DFT results

At the hybrid DFT (HSE06) level, the scandium hafnium phosphide Sc₈HfP₆ (R3̄, no. 148) (at 1.5 GPa) shows a density of states within about 0.4 eV of the Fermi level of 0.345 states/eV per atom.

At the DFT (r2SCAN) level, the zirconium iron nitride Zr₄FeN₂ (Cmcm, no. 63) (nonmagnetic calculation) shows a density of states within about 0.4 eV of the Fermi level of 0.487 states/eV per atom.

At the rev-vdW-DF2 level, CuSn2O3 (P4mm) (+1.5% uniaxial strain along [110], other dimensions held) shows a density of states within about 0.4 eV of the Fermi level of 0.315 states/eV per atom, an energy relative to the unstrained cell of 1.724 meV/atom and a uniaxial stress, positive in tension of 2.615 GPa.

According to DFT-PBEsol, FeCo₂NiPd intermetallic (P1̄, no. 2) (P1̄ ordering, 80% unlike pairs) has a density of states within about 0.4 eV of the Fermi level of 1.062 states/eV per atom, a spin polarisation near the Fermi level of -55.75 % and a largest spin moment on one atom of 2.595 μB.

According to vdW-DF-cx, TaW3SSe7 (P3m1) (-1% uniaxial strain along [11-20]) has a density of states within about 0.4 eV of the Fermi level of 0.200 states/eV per atom.

At the r2SCAN+rVV10 level, Nb₂Sn₂S₇Se (P3m1, no. 156) (at 1 GPa) shows a density of states within about 0.4 eV of the Fermi level of 0.339 states/eV per atom.

According to DFT-PBEsol, Ir4Pt6Ni2CuAu3 (P1) has a density of states within about 0.4 eV of the Fermi level of 1.178 states/eV per atom.

According to GAM, Pu₃Al intermetallic (P4mm, no. 99) (+3.6% biaxial strain parallel to (001)) has a density of states within about 0.4 eV of the Fermi level of 2.588 states/eV per atom and a largest spin moment on one atom of 4.957 μB.

At the DFT (LDA) level, Cu3Sn4GeO8 (Pm) (at 3 GPa) shows a density of states within about 0.4 eV of the Fermi level of 0.405 states/eV per atom, a spin polarisation near the Fermi level of -19.74 % and a largest spin moment on one atom of 0.217 μB.

According to revTPSS, the cesium tungsten oxide Cs₃WO₈ (I4̄2m, no. 121) has a density of states within about 0.4 eV of the Fermi level of 0.394 states/eV per atom.

At the GFN1-xTB (tight binding) level, TaMo3Se8 (P-6m2) (+0.8% biaxial strain in the (0001) plane) (remark: doubtful: it relaxed to a cell whose proportions differ from the given one's by over 8%) shows a density of states within about 0.4 eV of the Fermi level of 0.338 states/eV per atom, an energy relative to the unstrained cell of 1.332 meV/atom and a mean in-plane stress, positive in tension of 1.246 GPa.

At the r2SCAN+D3(BJ) level, NbSn₄S₈Se₂ (C2/m, no. 12) shows a density of states within about 0.4 eV of the Fermi level of 0.178 states/eV per atom.

According to DFT (r2SCAN), the nickel indium gallium nitride Ni₉In₂GaN₃ (P3̄m1, no. 164) has a density of states within about 0.4 eV of the Fermi level of 0.410 states/eV per atom.

According to DFT (r2SCAN), Ta₂TiSi₃C₆ (P3m1, no. 156) (+2% biaxial strain parallel to (112̄0)) (remark: doubtful: the average over energy may be far from the value at the Fermi level itself, and can even change the other way) has a density of states within about 0.4 eV of the Fermi level of 0.292 states/eV per atom.

At the DFT (r2SCAN) level, the uranium rhodium silicide URh₂Si₂ (I4/mmm, no. 139) (+1.2% biaxial strain parallel to (110)) shows a density of states within about 0.4 eV of the Fermi level of 0.516 states/eV per atom and a largest spin moment on one atom of 2.304 μB. As measured, URh2Si2 (I4/mmm) has an ordered moment of 1.96 μB (for U, at 4.2 K, by neutron diffraction, on a polycrystal).

At the DFT (r2SCAN) level, orthorhombic MnCoSi (Pnma, no. 62) ([010] axis strained uniaxially by -2%) shows a density of states within about 0.4 eV of the Fermi level of 0.331 states/eV per atom, a spin polarisation near the Fermi level of -20.45 %, a largest spin moment on one atom of 3.392 μB, an energy relative to the unstrained cell of 3.519 meV/atom and a uniaxial stress, positive in tension of -4.181 GPa. When unstrained MnCoSi (TiNiSi type, Pnma) is measured, the ordered moment is 3 μB (for Mn, approximate).

At the DFT (r2SCAN) level, Pu3Sn (P4mm) shows a density of states within about 0.4 eV of the Fermi level of 1.742 states/eV per atom and a largest spin moment on one atom of 5.434 μB.

At the optPBE-vdW level, RhNiCu₂Al₄ intermetallic (Amm2, no. 38) shows a density of states within about 0.4 eV of the Fermi level of 0.299 states/eV per atom.

At the DFT (LDA) level, ScHf₃C₂Te₂ (P6̄m2, no. 187) shows a density of states within about 0.4 eV of the Fermi level of 0.331 states/eV per atom.

According to AM05, Zr₂Ti₅C₃N₄ (R3m, no. 160) (+2.4% biaxial strain parallel to (0001)) has a density of states within about 0.4 eV of the Fermi level of 0.330 states/eV per atom.

According to hybrid DFT (HSE06), the molybdenum carbide Mo₂C (Pbcn, no. 60) (biaxially strained by +1.5% in the (100) plane, cell otherwise fixed) has a density of states within about 0.4 eV of the Fermi level of 0.430 states/eV per atom, an energy relative to the unstrained cell of 12.14 meV/atom and a mean in-plane stress, positive in tension of 10.32 GPa.

At the WC level, Pb3ZrTiRuO9 (Amm2) shows a density of states within about 0.4 eV of the Fermi level of 0.213 states/eV per atom, a spin polarisation near the Fermi level of -37.06 % and a largest spin moment on one atom of 1.256 μB.

At the DFT-PBEsol level, Ta₇Cu₆ intermetallic (R3̄m, no. 166) shows a density of states within about 0.4 eV of the Fermi level of 0.766 states/eV per atom.

At the DFT-PBEsol level, Mg4Pd3Cu (Pmmm) shows a density of states within about 0.4 eV of the Fermi level of 0.353 states/eV per atom and an energy relative to the I4/mmm order of -1.291 meV/atom.

According to DFT (r2SCAN), Gd₄SnPTe₂ (P2/m, no. 10) (P2/m ordering, 46% unlike pairs) has a density of states within about 0.4 eV of the Fermi level of 0.339 states/eV per atom, a spin polarisation near the Fermi level of 7.95 % and a largest spin moment on one atom of 7.096 μB.

At the DFT (r2SCAN) level, the cadmium chromium telluride CdCr₂Te₄ (Fd3̄m, no. 227) shows a density of states within about 0.4 eV of the Fermi level of 0.112 states/eV per atom, a spin polarisation near the Fermi level of 72.25 % and a largest spin moment on one atom of 3.249 μB.

At the DFT (r2SCAN) level, Fe2S3N (C2/m) (C2/m order with 50% unlike pairs) shows a density of states within about 0.4 eV of the Fermi level of 0.372 states/eV per atom and an energy relative to the Pm order of 8.067 meV/atom.

At the hybrid DFT (HSE06) level, NbPt₃ intermetallic (P2₁/m, no. 11) (at 10 GPa) shows a density of states within about 0.4 eV of the Fermi level of 0.308 states/eV per atom.

At the DFT-PBEsol level, HfZrPt12In2 (I4/mmm) (+4.5% biaxial strain in the (110) plane) shows a density of states within about 0.4 eV of the Fermi level of 0.477 states/eV per atom, an energy relative to the unstrained cell of 46.83 meV/atom and a mean in-plane stress, positive in tension of 9.566 GPa.

According to r2SCAN+SOC, the gold copper gallium telluride AuCu₂GaTe₄ (Pmm2, no. 25) has a density of states within about 0.4 eV of the Fermi level of 0.516 states/eV per atom.

According to DFT (r2SCAN), FeCoMn intermetallic (Pnma, no. 62) ([010] axis strained uniaxially by +2%) has a density of states within about 0.4 eV of the Fermi level of 1.217 states/eV per atom, an energy relative to the unstrained cell of 6.802 meV/atom and a uniaxial stress, positive in tension of 10.46 GPa.

According to SCAN, HfPd intermetallic (Pmma, no. 51) has a density of states within about 0.4 eV of the Fermi level of 0.691 states/eV per atom.